Computed values

SnPt2Se6 (C2/m) by OFR2 -> theoretical smallest valence-to-conduction band gap at the same k-point 1.106 eV
BaSrTi2O6 (Fm-3m) by DFT (PBEsol) -> theoretical smallest valence-to-conduction band gap at the same k-point 1.808 eV; vs experimental value: BaSrTi2O6 (alloy, Pm-3m): smallest direct gap = 3.96 eV (film, optical transmittance)
CuTePSe (R3m) by HSE06 hybrid DFT -> theoretical smallest valence-to-conduction band gap at the same k-point 0.271 eV
Sr2Ca2Sb2S (I4/mmm) by MS-PBEl -> theoretical smallest valence-to-conduction band gap at the same k-point 1.429 eV